| crystal | symmetry | case | measured | theory | theoretical minimum direct band gap [eV] |
|---|---|---|---|---|---|
| cubic indium germanate | - | +2% biaxial strain in the (001) plane, other dimensions held | unstrained In2Ge2O7 (C2/m): band gap = 4.43 eV | DFT (LDA) | 1.181 |
| B₂PN | - | atomically thin sheet, +1.5% biaxial strain in its plane | - | GFN1-xTB (tight binding) | 1.597 |
| GeSi₂ | C2/m | +3% biaxial strain in the (001) plane, other dimensions held | - | DFT-HSE06 | 1.715 |
| InGaN2 | P3m1 | -1% uniaxial strain along [11-20] | In0.5Ga0.5N (alloy, wurtzite, P63mc): band gap = 1.75 eV (film, 295 K, optical absorption) | GW (G0W0 from PBE) | 0.843 |
| ZrSiO₄ (zirconium silicate) | Amm2 | - | - | DFT-r2SCAN | 5.468 |
| ScGaN2 | R-3m | +1% biaxial strain in the (0001) plane | - | DFT-HSE06 | 4.138 |
| trigonal lithium hexafluorozirconate | - | +0.5% biaxial strain in the (0001) plane | - | PBE0@PBE | 10.42 |
| Hf3ZrO8 | Amm2 | +1.6% uniaxial strain along [100] | - | HSE06@PBE | 6.401 |
| beta-sodium disulfide | P6₃/mmc | +1% uniaxial strain along [0001], other dimensions held | - | DFT-HSE06 | 2.327 |
| NaInGeS4 | P63 | at 8 GPa | - | DFT (LDA) | 1.152 |
| In2AlAs3 | Imm2 | - | - | HSE03 | 0.993 |
| WGeO4 | Pnna | - | - | DFT-r2SCAN | 1.436 |